Compound & Symmetry & System & Theory & Remark & Result & observed \\
\hline
hexagonal close-packed Mg & - & (0001)-plane biaxial strain: +1.5% & EAM (force field) & - & energy relative to the unstrained structure 2.187 meV/atom; average in-plane stress (σ$_{xx}$ + σ$_{yy}$)/2 (tensile > 0) 0.968 GPa & - \\
clausthalite (PbSe) & - & (001)-plane biaxial strain: -0.8% & LDA & - & lowest zone-centre optic mode frequency (negative when imaginary) 40.06 cm⁻¹ & - \\
antifluorite K2Se & Fm-3m & - & PW91 & - & volume per atom 37.8 Å^3/atom & volume 37.69 Å³/atom (diffraction) \\
antifluorite Li$_{2}$Se & - & [001] axis strained uniaxially by -1.6% & PBEsol & - & direction-averaged hole mass m$_{h}$ (harmonic mean) 0.545 mₑ; Hill shear modulus 27.25 GPa; modulus of elasticity (Hill average) 65.44 GPa; energy relative to the unstrained structure 0.866 meV/atom; uniaxial stress (tension positive) -0.966 GPa & - \\
MgZn3Te4 & P-43m & - & PBEsol & - & compression modulus 47 GPa & - \\
Ti & P6/mmm & - & PET-OMat-S (machine-learned potential) & - & Hill shear modulus 62.95 GPa; modulus of elasticity (Hill average) 157.6 GPa; elastic stiffness coefficient c$_{11}$ 203.0 GPa; elastic stiffness coefficient c$_{12}$ 85.96 GPa; elastic stiffness coefficient c$_{13}$ 29.14 GPa; elastic stiffness coefficient c$_{33}$ 259.4 GPa & shear modulus 60 GPa (polycrystal, resonant ultrasound), Young's modulus 152 GPa (polycrystal, resonant ultrasound), C11 178.9 GPa (300 K, measured polycrystal stiffness), C12 90.2 GPa (300 K, measured polycrystal stiffness), C13 60.8 GPa (300 K, measured polycrystal stiffness), C33 228.4 GPa (300 K, measured polycrystal stiffness) \\
ScC2 & P6/mmm & - & r²SCAN & - & volume per atom 8.4 Å^3/atom & - \\
Y2InCu3O6 & C2/m & - & LDA & doubtful & direction-averaged hole mass m$_{h}$ (harmonic mean) 3.249 mₑ & - \\
CsCl-type GaIr & Pm$\bar{3}$m & - & PBEsol & - & E$_{form}$ -0.41 eV/atom & formation enthalpy -86.6 kJ/mol, or -0.4488 eV/atom (298 K, direct synthesis calorimetry) \\
Cs$_{3}$I$_{4}$K & Pm$\bar{3}$m & - & PET-OMAD-S (machine-learned potential) & - & speed of sound (shear waves, polycrystal) 1.048 km/s; θ$_{D}$ from the mean sound velocity 92.84 K & - \\
zinc-blende BN & - & under an applied pressure of 4 GPa & PBE & - & volume per atom 5.9 Å^3/atom & BN (F-43m) at ambient pressure: volume 5.91 Å³/atom (diffraction) \\
La$_{2}$O$_{2}$Te & I4/mmm & (001)-plane biaxial strain: +3% & PBEsol & - & lowest zone-centre optic mode frequency (negative when imaginary) 64.28 cm⁻¹; mean κ$_{lat}$ (T = 300 K) 5.289 W/(m·K); lattice thermal conductivity perpendicular to the c axis at room temperature 6.438 W/(m·K); κ$_{L}$ along the c axis at room temperature 2.990 W/(m·K); isotropic average of the lattice thermal conductivity tensor at room temperature in the absence of isotopic disorder 5.380 W/(m·K) & - \\